Simulation summary

[r²SCAN] ordered Zr0.125Hf0.875Si (Pmmm): formation energy per atom = -0.5 eV per atom
[MACE-MPA-0 (machine-learned potential)] Ga3P2As (Imm2): formation energy per atom = -0.4 eV per atom
[PBE] InAlO3 (Pm-3m) (remark: doubtful: it includes the strain energy of another functional's geometry): formation energy per atom = -1.9 eV per atom
[r²SCAN] luberoite (Pt5Se4): formation energy per atom = -0.4 eV per atom; vs observed: formation enthalpy = -58 kcal/mol (298 K)
[MACE-MPA-0 (machine-learned potential)] ordered In0.5AlGa0.5O3 (R3): formation energy per atom = -2.5 eV per atom
[MACE-MPA-0 (machine-learned potential)] HfSiO4 (hafnium orthosilicate) (Cmmm): formation energy per atom = -3.1 eV per atom; vs observed: HfSiO4 (hafnon (zircon structure), I41/amd): formation enthalpy = -2050.6 kJ/mol (298 K, drop solution calorimetry)
[PBE] wurtzite CdTe (P63mc): formation energy per atom = -0.5 eV per atom; vs observed: CdTe (F-43m): formation enthalpy = -0.5234 eV/atom (metal solution calorimetry)
[MACE-MPA-0 (machine-learned potential)] SrPbHf2O6 (P4/mmm): formation energy per atom = -3.1 eV per atom
[r²SCAN] ordered Sc0.75In0.25N (Cmmm) (remark: doubtful: it includes the strain energy of another functional's geometry): formation energy per atom = -1.6 eV per atom
[r²SCAN] SiC (P3m1) (remark: doubtful: it includes the strain energy of another functional's geometry): formation energy per atom = 0.5 eV per atom; vs observed: SiC (β, cubic, F-43m): formation enthalpy = -65 kJ/mol (298 K)
[PBE] Ag2Sn2C3 (R3m) (remark: doubtful: it includes the strain energy of another functional's geometry): formation energy per atom = 1.2 eV per atom
[SevenNet-0+D3(BJ) (machine-learned potential)] SnSrZr2O6 (Cmmm): formation energy per atom = -2.9 eV per atom
[PBE] Au2In (P63/mmc): formation energy per atom = -0.1 eV per atom
[LDA] ordered MoSe0.25Te1.75 (Pm) (remark: doubtful: it includes the strain energy of another functional's geometry): formation energy per atom = -0.3 eV per atom
[SevenNet-l3i5 (machine-learned potential)] TiMoN (I41md): formation energy per atom = -0.9 eV per atom
[PBEsol] Mg4Hg3O7 (R-3m) (remark: doubtful: it includes the strain energy of another functional's geometry): formation energy per atom = -1.6 eV per atom
[LAK] Ta5WC6 (Cmmm) (remark: doubtful: it includes the strain energy of another functional's geometry): formation energy per atom = -0.5 eV per atom
[MACE-MPA-0 (machine-learned potential)] LaTiAl2O6 (Imm2): formation energy per atom = -3.1 eV per atom
[PBE] GeSiCSn (Pmm2): formation energy per atom = 0.5 eV per atom
[rVV10] MoNbS4 (P-6m2): formation energy per atom = -1.1 eV per atom
[MACE-MPA-0 (machine-learned potential)] ordered Sc0.75Al0.25N (R-3m): formation energy per atom = -1.7 eV per atom
[PET-OMAD-S (machine-learned potential)] TiVC2 (P4/mmm): formation energy per atom = -0.7 eV per atom
[PET-OMat-S (machine-learned potential)] rock-salt gallium(III) nitride: formation energy per atom = 0.0 eV per atom; vs observed: GaN (P63mc): formation enthalpy = -37.7 kcal/mol (standard heat of formation extracted from N2 equilibrium pressure curve, equilibrium N2 pressure)
[PBE] Ge5Sn (R32): formation energy per atom = 0.3 eV per atom
[SevenNet-l3i5 (machine-learned potential)] Ba2TiSnO6 (P4/mmm): formation energy per atom = -2.6 eV per atom
[LDA] W4Se5Te3 (P3m1) (remark: doubtful: it includes the strain energy of another functional's geometry): formation energy per atom = -0.4 eV per atom
[PBE] Pb2TaTiO6 (Fm-3m) (remark: doubtful: it includes the strain energy of another functional's geometry): formation energy per atom = -2.2 eV per atom
[MACE-MPA-0 (machine-learned potential)] Sn2BiTaO6 (Pmm2) (remark: doubtful: it includes the strain energy of another functional's geometry): formation energy per atom = -1.8 eV per atom
[SevenNet-0 (machine-learned potential)] Li2CSe3 (C2/m): formation energy per atom = -0.3 eV per atom
[PBE] SrNb3O6 (R3m): formation energy per atom = -2.2 eV per atom
[PET-OMat-S (machine-learned potential)] Ga2NAs (Pm): formation energy per atom = -0.1 eV per atom
[PBEsol] ordered BaTi0.5Zr0.5O3 (P4mm): formation energy per atom = -3.3 eV per atom